DFT results

[rev-vdW-DF2] BiSeI [Pnma, No. 62]: calculated band gap = 1.39 eV [measured: optical gap = 1.28 eV (optical absorption)]
[r2SCAN meta-GGA] GaN: static k value = 9.8 [measured: static permittivity = 9 (hexagonal, 298 K)]
[RPA] MgCaSi₂O₆ diopside, on the r2SCAN structure (remark: Reuss's bound; only a stand-in for this quantity): bulk modulus B_0 = 118 GPa [measured: bulk modulus = 114 GPa (diopside, 300 K)]
[r2SCAN meta-GGA] orthorhombic PdSe₂: cell volume per atom = 23.1 Å^3/atom [measured: volume = 21.20 Å³/atom (diffraction)]
[r2SCAN, corrected for spin-orbit coupling] Bi₄Pb₇Se₁₃ [C2/m, No. 12]: calculated band gap = 0.29 eV [measured: band gap = 0.29 eV (monoclinic)]
[HSE06 hybrid DFT] CsCl-type AgMg: lattice parameter along the a axis = 3.329 Å [measured: a = 3.305 Å (CsCl type (B2))]
[vdW-DF3-opt2] Ti₂CS [P6₃/mmc, No. 194]: lattice parameter along the a axis = 3.184 Å, c-axis lattice parameter = 11.201 Å [measured: a = 3.208, c = 11.21 Å (powder, 298 K, synchrotron X-ray diffraction)]
[OFR2] TaTl₃S₄ [I4̄3m, No. 217]: calculated minimum vertical gap between the valence and conduction bands = 2.63 eV [measured: band gap = 2.6 eV]